First-principles data

[PBE] ordered HfPtSe1.5S2.5, sheet, biaxially strained in plane by +0.75%: ionization potential = 5.70 eV
[LDA] YGaN2 (yttrium gallium nitride) [P3m1, No. 156]: theoretical density = 5.439 g/cm3, average nearest-neighbor distance = 2.002 Å, a-axis length = 3.484 Å, c lattice constant = 5.421 Å, Y-site bond length averaged over the 4 nearest neighbours = 2.179 Å
[PBE] ordered Hf0.75Ti0.25W2 [R3m, No. 160], uniaxially strained by -1.6% along [0001]: density of states within about 0.4 eV of the Fermi energy = 0.473 states/eV per atom, strain energy = 4.152 meV atom⁻¹, uniaxial normal stress (compression negative) = -4.406 GPa
[PBE] MgZnO2 [R-3m], R-3m order with 12% unlike pairs: mean atomic volume = 9.9 Å^3/atom
[PBE] intermetallic RuNi2AgAl4 [R-3m, No. 166], (0001)-plane biaxial strain: +3.6%, cell clamped out of plane: calculated band gap E_g = 0.00 eV
[MS2] Cu2Ga2HfSnO8 [Imm2]: density of states within about 0.4 eV of the Fermi energy = 0.221 states/eV per atom, spin polarization near the Fermi level = -67.70 %, highest spin moment of any atom = 0.257 Bohr magnetons
[mBJ] ordered Rb0.5Li0.5F [C2/c, No. 15]: calculated minimum direct band gap = 10.05 eV
[PBEsol] NiO (nickel oxide) [R-3m, No. 166]: magnetic moment = 0.00 μB/atom
[PBEsol] BiCl3 [Pm-3m], +2% biaxial strain in the (001) plane (remark: doubtful: the k-mesh, or the interpolation on it, may be too coarse): ε_∞ (isotropic average) = 5.042, isotropically averaged refractive index n(λ → ∞) = 2.245
[PBE+D3(BJ)] B5GaN3Sb3 [C2, No. 5], under 3 GPa (remark: doubtful: the gap is so narrow that the bands may be inverted): m_h* (harmonic average over directions) = 0.126 m0
[LDA] Sr2RuHfO6 (strontium ruthenium hafnium oxide) [I4/m, No. 87]: heat of formation = -3.02 eV atom⁻¹
[MACE-MPA-0 (machine-learned potential)] PbZn2SeTe2 [Imm2]: heat of formation = -0.42 eV atom⁻¹
[r2SCAN] BaN8Si6 [Imm2, No. 44], sheared by +3.6% between the [001] and [010] axes: average electron effective mass = 1.10 m0
[vdW-DF-cx] Nb2IrNiSi2 (niobium iridium nickel silicide) [R-3m, No. 166]: density of states within about 0.2 eV of the Fermi energy = 0.434 states/eV per atom
[PBEsol] BiSbSe3, sheet, biaxially strained in plane by +1%: conduction band minimum below the vacuum level = 5.16 eV
[HSE06@PBE] alpha-Zn3P2 [P42/nmc]: calculated band gap E_g = 1.02 eV [expt.: band gap 1.5 eV]
[SevenNet-0 (machine-learned potential)] intermetallic Li4Pd3AuPb4 [C222, No. 21]: heat of formation = -0.31 eV atom⁻¹
[PBEsol] BaClP [Cc, No. 9]: calculated band gap E_g = 0.62 eV
[MACE-MPA-0+D3(BJ) (machine-learned potential)] ordered CdS0.5Se0.5 [P3m1, No. 156], uniaxially strained by +1.5% along [0001]: mean atomic volume = 27.2 Å^3/atom
[PBE] H-phase AlCTi2, under 6 GPa: volumetric strain = -3.935 %
[GFN1-xTB (tight binding)] S2Se2TiW [P-6m2, No. 187] (remark: without LO-TO splitting): highest-frequency Γ mode without LO–TO splitting = 435 cm^-1
[PBEsol] ordered H2Mg0.5Cd0.5O2, sheet, biaxially strained in plane by +2% (remark: doubtful): m_h* (harmonic average over directions) = 1.145 m0
[PET-OMAD-S (machine-learned potential)] intermetallic MoIr [Pm-3m, No. 221]: mean atomic volume = 15.0 Å^3/atom [expt.: MoIr (Pmma): volume 14.64 Å³/atom (diffraction)]
[PBEsol] CaNi2P2 (calcium nickel phosphide) [I4/mmm, No. 139], uniaxially strained by +3.6% along [001]: a-axis length = 3.825 Å, c lattice constant = 9.592 Å, theoretical density = 5.192 g/cm3, average nearest-neighbor distance = 2.401 Å, shortest Ca nearest-neighbour distance = 2.954 Å, longest Ca bond length in the first coordination shell = 3.067 Å [expt.: unstrained CaNi2P2 (I4/mmm): a = 3.916, c = 9.363 Å]
[CHGNet 0.3.0 (machine-learned potential)] PbFe2O4 (lead iron oxide) [Cc, No. 9], sheared by +0.75% between the [010] and [001] axes: strain energy = 0.040 meV atom⁻¹, shear stress = 0.096 GPa
[PET-OMat-S (machine-learned potential)] intermetallic Ni5Zn2Al3 [P4/mmm, No. 123]: B_0 = 153 GPa
[HSE06@PBE] 1T-Se2Sn [P-3m1, No. 164]: calculated minimum direct band gap = 1.490 eV [expt.: smallest direct gap 1.62 eV (optical measurement)]
[PBEsol] 4H-SiC [P63mc] (remark: without LO-TO splitting): highest-frequency Γ mode without LO–TO splitting = 908 cm^-1 [expt.: SiC (3-layer polytype, F-43m): highest zone-centre phonon 795 cm⁻¹ (Raman)]
[PBE] Sr2RuNbO6 (strontium ruthenium niobium oxide) [I4/m, No. 87]: density of states within about 0.2 eV of the Fermi energy = 0.335 states/eV per atom, spin polarization near the Fermi level = -76.65 %, highest spin moment of any atom = 0.722 Bohr magnetons
[PBE] CrP (chromium phosphide) [Fm-3m, No. 225]: mean atomic volume = 14.6 Å^3/atom [expt.: CrP (Pnma): volume 12.47 Å³/atom (diffraction)]
[MACE-MPA-0 (machine-learned potential)] Pt2CoNiSi4 [Pm]: heat of formation = -0.62 eV atom⁻¹
[PBE] CrFeCoSi (chromium iron cobalt silicide) [F-43m, No. 216], under 10 GPa: density of states within about 0.2 eV of the Fermi energy = 0.865 states/eV per atom, mean Fermi speed = 1.699 10⁵ m/s, spin polarization near the Fermi level = 22.78 %, highest spin moment of any atom = 2.208 Bohr magnetons